TiPdGe [P-62m], (0001) in-plane biaxial strain of +3.6%, no out-of-plane cell relaxation
functional: rSCAN
DOS within ~0.2 eV of E_F: 0.418 states/eV per atom

BeZn2S3 [Imm2]
functional: DFT (LDA)
volume: 16.8 A^3/atom

FeN [I4/mmm]
functional: DFT-r2SCAN
DOS within ~0.4 eV of E_F: 0.752 states/eV per atom
highest Gamma-point phonon wavenumber of the calculated cell: 507.2 cm-1
maximum local spin moment: 3.233 Bohr magnetons

FrLuTe2 [P63/mmc]
functional: DFT-PBEsol
wavenumber of the lowest-lying optical phonon at the Brillouin zone centre (negative if imaginary): 25.68 cm-1
orientationally averaged electronic relative permittivity ε_r,∞: 7.315
zero-frequency electronic refractive index (directional average): 2.705
refractive index difference n_e − n_o: -0.205

ordered Sr0.25Ca0.75O [Pm-3m]
functional: DFT-HSE06
calculated energy band gap: 5.02 eV

ScCoSi [P4/nmm], keeping the LuCoSi lattice
functional: DFT-PBEsol
wavenumber of the lowest-lying optical phonon at the Brillouin zone centre (negative if imaginary): 162.3 cm-1

Ba2SrH3O3Br3 [R3], +1% uniaxial strain along [11-20]
functional: DFT-PBEsol
volume: 20.5 A^3/atom

TiCu2Zn [Fm-3m]
functional: revTPSS
volume: 12.8 A^3/atom

BaPdAgCd [R3m], keeping the BaPdAgIn lattice
functional: HISS+SOC
calculated energy band gap: 0.00 eV

In3NAs2 [P3m1], uniaxial strain ε = +3% along [0001]
functional: SevenNet-0 (machine-learned potential)
energy difference ΔE with respect to the unstrained lattice: 4.297 meV per atom
uniaxial stress (+ tensile, − compressive): 1.898 GPa

Mg2Sc2Zr [I4/mmm]
functional: DFT (LDA)
remark: doubtful: it includes the strain energy of another functional's geometry
E_form: -0.04 eV per atom

NbV3Pd8 [C2/m], keeping the Ta3NbPd8 lattice
functional: LDA (VWN)
net spin moment: 0.00 μB per atom

Zn2CdO3 [Immm]
functional: DFT-r2SCAN
E_form: -0.87 eV per atom

GeSe2 [C222]
functional: SCAN+rVV10
volume: 26.1 A^3/atom

ordered Sn0.5Ge0.5 [Pmna], uniaxially strained by +2% along [010], zero transverse strain
functional: BLYP
DOS within ~0.2 eV of E_F: 0.104 states/eV per atom

BaPtSi3 [I4mm]
functional: r2SCAN+D3(BJ)
volume: 19.4 A^3/atom

ZrNb2CN2 [I4/mmm]
functional: GAM
E_form: -0.36 eV per atom

Hf2VCN2 [Imm2], keeping the Hf2TiCN2 lattice
functional: DFT-HSE06
calculated energy band gap: 0.00 eV

MgTl2S4 [R-3m]
functional: HSE06+D3(BJ)
volume: 23.6 A^3/atom

KNa2Au3SbP [R3m]
functional: WC
remark: doubtful: it includes the strain energy of another functional's geometry
E_form: -0.40 eV per atom

VIr [I41/amd]
functional: DFT-HSE06
volume: 13.5 A^3/atom
experiment: VIr (P4/mmm): volume 13.79 Å³/atom (diffraction)

Y2SnC [R-3m]
functional: DFT-r2SCAN
volume: 22.5 A^3/atom

Lu6TaO12 [R-3]
functional: DFT-r2SCAN
remark: doubtful: the average over energy may be far from the value at the Fermi level itself, and can even change the other way
DOS within ~0.4 eV of E_F: 0.489 states/eV per atom

AgHgPTe4 [Pc]
functional: DFT-r2SCAN
average first-shell bond length around the Te site: 2.499 Å

LiScPtSn [F-43m]
functional: MACE-MPA-0 (machine-learned potential)
volume: 17.2 A^3/atom

K2Li4BiAs [Pmm2]
functional: DFT-PBEsol
m_e*: 0.14 m_0

HfZr3O8 [I-42m]
functional: DFT-PBEsol
E_form: -3.57 eV per atom

Rb2MgGeTe4 [I-42m], (100) in-plane biaxial strain of +1.6%, no out-of-plane cell relaxation
functional: DFT-r2SCAN
remark: doubtful
static dielectric constant ε_0: 8.6

Cu3PdNi4 [R-3m]
functional: MACE-MPA-0 (machine-learned potential)
incompressibility: 164 GPa

ordered MoSe0.5Te1.5 [Pm]
functional: r2SCAN+D3(BJ)
unit-cell parameter a: 6.299 Å
cell parameter along the b axis: 3.411 Å
lattice constant c: 6.959 Å
mass density: 7.261 g/cc
mean distance to the closest neighbouring atom: 2.640 Å
cell angle beta (conventional cell): 90.85 degrees

MgTi2O5 [Cmcm]
functional: DFT-r2SCAN
volume: 13.1 A^3/atom
experiment: volume 11.37 Å³/atom (diffraction)

Cd2HfO4 [C2/m], +2.25% biaxial strain parallel to (001)
functional: PET-MAD-S 1.6 (machine-learned potential)
energy difference ΔE with respect to the unstrained lattice: 5.736 meV per atom
mean in-plane stress (negative in compression): 2.931 GPa